At the rVV10 level, monoclinic HfSnS2Se2 [C2/m] shows a volume of 25.2 Å³ per atom.

According to OFR2, hexagonal ScHfO2 [P6_3/mmc] has a density of states within about 0.2 eV of the Fermi level of 0.409 states/eV per atom.

According to WC, tetragonal HfRuGa5 [P4/mmm] has a density of states within about 0.2 eV of the Fermi level of 0.371 states/eV per atom.

According to PET-OMAD-S (machine-learned potential), CsAu [Fm-3m] has a volume of 44.2 Å³ per atom. In the lab, CsAu (Pm-3m) shows a volume of 38.60 Å³/atom (293 K, diffraction).

According to MS0, orthorhombic Si7C [Amm2] (under biaxial strain of -2% in the (010) plane) has a density of states within about 0.2 eV of the Fermi level of 0.065 states/eV per atom.

According to HSE, Pd2CuAl3 [P4/mmm] has a formation energy of -0.78 eV per atom.

At the MACE-MPA-0 (machine-learned potential) level, tetragonal Ba5Sb2OTe [P4/mmm] (in the Ba5Sb2OSe lattice) shows a lowest optical phonon at the zone centre (negative if imaginary) of 28.85 cm⁻¹.

At the TM level, orthorhombic TaRuPtCu [Pmmm] shows a density of states within about 0.2 eV of the Fermi level of 0.209 states/eV per atom and a mean Fermi velocity of 4.794 10⁵ m/s.